Computed values

compound  space group  system  functional  remark  atomic volume [A^3/atom]  experiment
Pd9CuSn2  P4/mmm  -2% uniaxial strain along [110]  PET-OMat-S (machine-learned potential)  -  15.8  -
Ir2Nb5Ti  P-4m2, #115  -  SevenNet-l3i5 (machine-learned potential)  -  17.2  -
Zn3Sc2Hf  P4/mmm, #123  -  HSEsol  -  17.9  -
Cu3V  Pmmn, #59  -  r2SCAN  -  11.9  -
Al2Ir3Mo  P4/mmm, #123  -  PBEsol  -  13.8  -
C6H5AsO3  P21/m, #11  1 GPa  r2SCAN+D3(BJ)  -  10.1  -
B6PBi3Sb2  P3m1, #156  under uniaxial strain of +2.4% in the [1-100] direction  SevenNet-0 (machine-learned potential)  -  18.9  -
zirconium tin carbide MAX phase  -  -  PBEsol  -  17.6  -
Cd2Si  Fm-3m, #225  -  PBEsol  -  21.4  -
rock salt cobalt(II) oxide  -  +1.6% equibiaxial strain in (110)  PET-OMat-S (machine-learned potential)  not the ground state  10.0  unstrained CoO (Fm-3m): volume 9.68 Å³/atom (diffraction)
VTa2HfC3  R3m, #160  -1% equibiaxial strain in (0001)  PBEsol  -  11.8  -
Ag7Ge  Fm-3m, #225  -  GFN1-xTB (tight binding)  -  18.7  -